Mg3ZnTe4 [P-43m]
functional: GGA-PBE
hole mass (harmonic mean over directions): 0.347 m_e
highest zone-centre vibration of the computed cell: 265.1 cm⁻¹
energy of mixing from ZnTe and MgTe in the F-43m structure: 11.23 meV/atom

InGaAsSb [P3m1], (11-20) surface, 8.6 Å film
functional: GGA-PBEsol
calculated band gap: 0.97 eV

MoTaN [#129], O(N), 1-in-8 replacement
functional: r²SCAN
lattice constant a: 3.085 Å
lattice constant c: 7.836 Å
mean distance from the doped site to its 6 nearest neighbours: 2.273 Å
change in volume per atom: 0.304 %

ScTaC2 [R-3m], (11-20) surface, 7.9 Å film
functional: GGA-PBEsol
density of states within about 0.2 eV of the Fermi level: 0.349 states/eV per atom

cubic SrTiO3 [Pm-3m], Sb substituting for Ti, 1 in 7
functional: r²SCAN
lattice constant a: 3.933 Å
mean distance from the doped site to its 6 nearest neighbours: 1.961 Å
change in volume per atom: 1.476 %

GeBiSbTe4 [#12]
functional: rev-vdW-DF2
hole mass (harmonic mean over directions): 0.063 m_e

SnSSe [#1]
functional: PBE0@PBE
calculated band gap: 2.96 eV
measured: SnSSe (alloy, P-3m1): band gap 1.59 eV (nanostructure, diffuse reflectance)

ordered Ga0.5Al0.5N [#156], neutral Al(i), supercell of 36 atoms
functional: HSE06@PBE
calculated widest gap near the Fermi level: 1.610 eV
calculated gap between filled and empty levels: 0.976 eV
net spin moment of the cell: 1 μB
largest spin moment on one atom: 0.154 μB

cubic GaV4S8, (001) face, 14.6 Å thick film
functional: GGA-PBE
surface energy: 0.27 J/m2

MgZnO2 [R3m], neutral Mg vacancy, 28-atom cell, from the pure elements
functional: GGA-PBE
formation energy: 8.17 eV

ordered Sn0.5Ge0.5O2 [#65], neutral V(O) (next to 1 Ge and 2 Sn), relative to the pure elements, supercell of 24 atoms
functional: SevenNet-l3i5 (machine-learned potential)
formation energy: 3.86 eV

GaInNAs, (11-20) surface slab, approximately 8 Å thick, indexed in the ordered unit cell, with P on the outermost As sites
functional: HSE
electron affinity: 4.44 eV